Formula & Space group & Case & Functional & Result & experimental value \\
\hline
Pd₂PtCdTl₂ & Cmmm, #65 & - & r2SCAN & volume 21.3 Å3/atom & - \\
Ti(SeO₃)₂ & P2₁/c, #14 & - & HSE06 & calculated direct gap Eg^dir 4.03 eV & - \\
Ca₂Al₃Si & R3̄m, #166 & - & r²SCAN, from the optical spectrum & ωp,intra 4.97 eV & - \\
potassium strontium fluorocarbonate & P6̄m2, #187 & - & r2SCAN & volume 16.0 Å3/atom & volume = 16.07 Å³/atom (293 K, diffraction) \\
PbZrSn₅F₁₆ & Cc, #9 & - & r²SCAN+rVV10 & calculated direct gap Eg^dir 4.35 eV & - \\
Cs₂LiAlF₆ & P3̄m1, #164 & - & r²SCAN+rVV10 & frequency of the lowest Γ-point optical mode 53 cm⁻¹; highest optical phonon frequency for q → 0 including the nonanalytic term 706 cm⁻¹ & - \\
Pt₃ZnGa₂ & P6/mmm, #191 & - & r2SCAN & net spin moment 0.00 μB/atom & - \\
KTeSe & I-42d & temperature: 300, mass of: K, mass: 73.0 & Boltzmann equation in r²SCAN+rVV10, with K's mass set to 73 & average lattice thermal conductivity at room temperature (BTE, r2SCAN) with the atomic mass of one element changed 0.31 W/mK; r2SCAN Boltzmann-transport lattice thermal conductivity κl along the best-conducting direction at room temperature after mass substitution on one element 0.33 W/mK; κ_lat along the lowest-conductivity axis (T = 300 K, BTE, r²SCAN, mass of one atomic species changed) 0.26 W/mK; ratio of κph along the most conductive direction to that along the least conductive at room temperature with one element assigned a different mass (Boltzmann transport, r²SCAN meta-GGA) 1.24; direction-averaged κL at room temperature without isotope scattering (r2SCAN phonon BTE, modified atomic mass for one element) 0.31 W/mK; mean relative phonon linewidth at room temperature (BTE, r2SCAN, one element's mass changed) 5.9 % & - \\
GaGeSe & P6₃mc, #186 & - & r²SCAN+rVV10 & avg. intralayer electron eff. mass 0.13 m₀ & - \\
cerium(IV) germanate & I4₁/amd, #141 & - & HSE06 & calculated electronic band gap 3.37 eV & - \\
KTlCN₂ & Cm, #8 & - & r2SCAN & net spin moment 0.00 μB/atom & - \\
KAcSn₂O₆ & R32, #155 & - & r2SCAN & volume 13.6 Å3/atom & - \\